DFT results

orthorhombic Ga4AlZn3 in Imm2, orthorhombic by PET-MAD-S 1.6 (machine-learned potential) => formation energy 0.05 eV/atom
Zr4Se4TeS3, sheet by GGA-PBEsol => formation energy -1.36 eV/atom
L11 NiCu by PW91 (remark: doubtful: it includes the strain energy of another functional's geometry) => formation energy 0.04 eV/atom
rhombohedral InGa2Al2P5 in R3m, rhombohedral by GGA-PBEsol => formation energy -0.41 eV/atom
orthorhombic Ca2Ge by r²SCAN => formation energy -0.72 eV/atom
monoclinic Hf2Sn2S5Se3 in Pm, monoclinic by rev-vdW-DF2 => formation energy -0.96 eV/atom
ZrGeHf4O12 in I222 by optB88-vdW (remark: doubtful: it includes the strain energy of another functional's geometry) => formation energy -3.15 eV/atom
ZnHgTi2O4Cl4, sheet by GGA-PBE => formation energy -1.76 eV/atom
BaLu2Zr in P-6m2 by GGA-PBEsol => formation energy 0.22 eV/atom
monoclinic Zr4AgCu in C2/m, monoclinic by DFT-LDA (remark: doubtful: it includes the strain energy of another functional's geometry) => formation energy -0.13 eV/atom
PtPdNi2SiGe3 in Pm by DFT-LDA (remark: doubtful: it includes the strain energy of another functional's geometry) => formation energy -0.48 eV/atom
rhombohedral PbCdTe2 in R-3m, rhombohedral by optB86b-vdW (remark: doubtful: it includes the strain energy of another functional's geometry) => formation energy -0.32 eV/atom
rock salt YN in Fm-3m, cubic by BLYP (remark: doubtful: it includes the strain energy of another functional's geometry) => formation energy -2.00 eV/atom; vs experiment: formation enthalpy = -301 kJ/mol, or -1.56 eV/atom (298 K)
rhombohedral Na4BiSb3Se8 in R-3m, rhombohedral by PBE+rVV10L (remark: doubtful: it includes the strain energy of another functional's geometry) => formation energy -0.66 eV/atom
monoclinic La4SeSO12 in C2, monoclinic by GGA-PBEsol => formation energy -2.64 eV/atom
monoclinic Cd3SeTe2 in Cm, monoclinic by DFT-LDA (remark: doubtful: it includes the strain energy of another functional's geometry) => formation energy -0.39 eV/atom
CdI2-type SnSe2, sheet, 1 layer by PET-OMat-S (machine-learned potential) (remark: doubtful: it includes the strain energy of another functional's geometry) => formation energy -0.34 eV/atom
SiGe3C4, sheet by PET-MAD-S 1.6 (machine-learned potential) => formation energy 0.66 eV/atom
hexagonal GdCo5 in P6/mmm, hexagonal by GGA-PBEsol => formation energy -0.06 eV/atom
monoclinic Co3NiSi2 in Pm, monoclinic by MACE-MPA-0 (machine-learned potential) => formation energy -0.48 eV/atom
D022 TiAl3 in I4/mmm by BLYP (remark: doubtful: it includes the strain energy of another functional's geometry) => formation energy -0.37 eV/atom; vs experiment: formation enthalpy = -148 kJ/mol (at 298 K, by direct reaction calorimetry)
orthorhombic Na2Li2AgCl3Br2 in Imm2, orthorhombic by r²SCAN (remark: doubtful: it includes the strain energy of another functional's geometry) => formation energy -1.68 eV/atom
w-BN by r²SCAN (remark: doubtful: it includes the strain energy of another functional's geometry) => formation energy -1.34 eV/atom; vs experiment: formation enthalpy = -263.2 kJ/mol (powder, 298.15 K, fluorine bomb calorimetry)
rhombohedral NaLiTa2O6 in R3, rhombohedral by GGA-PBE => formation energy -2.68 eV/atom